Computed values

Within MACE-MPA-0 (machine-learned potential), cubic HfSrBaGeO6 [F-43m] (remark: without LO-TO splitting) is found to have a highest zone-center phonon of 728 cm-1. LiVO2 [R-3m] was studied in GGA-PBEsol (remark: without LO-TO splitting), where its highest zone-center phonon equals 608 cm-1. Within SevenNet-l3i5 (machine-learned potential), TaNbVN3 [P3m1] (remark: without LO-TO splitting) is found to have a highest zone-center phonon of 855 cm-1. tausonite (STO) (uniaxially strained by -2% along [001]) was studied in DFT-LDA (remark: without LO-TO splitting), where its highest zone-center phonon equals 607 cm-1. Experiment gives unstrained SrTiO3 (cubic perovskite, Pm-3m) a highest zone-centre phonon of 546.1 cm⁻¹ (single crystal, 300 K, FTIR reflectivity). tetragonal Cu3PTe4 [I-42m] was studied in MACE-MPA-0 (machine-learned potential) (remark: without LO-TO splitting), where its highest zone-center phonon equals 258 cm-1. L12-ordered PtFe3 was studied in GGA-PBE (remark: without LO-TO splitting), where its highest zone-center phonon equals 272 cm-1. Within DFT-LDA, rock-salt LiCl [Fm-3m] (+2% biaxial strain in the (110) plane) (remark: without LO-TO splitting) is found to have a highest zone-center phonon of 222 cm-1. Measurements on LiCl (Fm-3m) find a highest zone-centre phonon of 201 cm⁻¹ (film, far-infrared transmission). Within r²SCAN, trigonal Al2InSb3 [P3m1] (remark: without LO-TO splitting) is found to have a highest zone-center phonon of 323 cm-1. Within GGA-PBEsol, cubic double perovskite BYNO (under uniaxial strain of -4.5% in the [111] direction, other dimensions fixed) (remark: without LO-TO splitting) is found to have a highest zone-center phonon of 856 cm-1. When unstrained Ba2YNbO6 (Fm-3m) is measured, the highest zone-centre phonon is 806 cm⁻¹ (powder, Raman). cubic BiTaK2O6 [Fm-3m] was studied in r²SCAN (remark: without LO-TO splitting), where its highest zone-center phonon equals 839 cm-1. Within PBE+D3(BJ), B4 magnesium oxide (remark: without LO-TO splitting) is found to have a highest zone-center phonon of 528 cm-1. In experiments on MgO (rocksalt, Fm-3m), the highest zone-centre phonon is 396.5 cm⁻¹ (single crystal, 295 K, infrared reflectance). Within GGA-PBE, tetragonal Ti2ScKO6 [I-42m] (remark: without LO-TO splitting) is found to have a highest zone-center phonon of 756 cm-1. Within r²SCAN+rVV10, tetragonal ordered Ga0.5In0.5N [P-4m2] (under 1.5 GPa pressure) (remark: without LO-TO splitting) is found to have a highest zone-center phonon of 642 cm-1. cubic ordered InSb0.25As0.75 [P-43m] was studied in MACE-MPA-0 (machine-learned potential) (remark: without LO-TO splitting), where its highest zone-center phonon equals 198 cm-1. trigonal ordered Ge0.75Si0.25 [P-3m1] (biaxially strained by +1% in the (11-20) plane) was studied in PET-OMAD-S (machine-learned potential) (remark: without LO-TO splitting), where its highest zone-center phonon equals 381 cm-1. Within PET-OMAD-S (machine-learned potential), half-Heusler NbCoSb [F-43m] (+2.4% biaxial strain in the (001) plane) (remark: without LO-TO splitting) is found to have a highest zone-center phonon of 213 cm-1.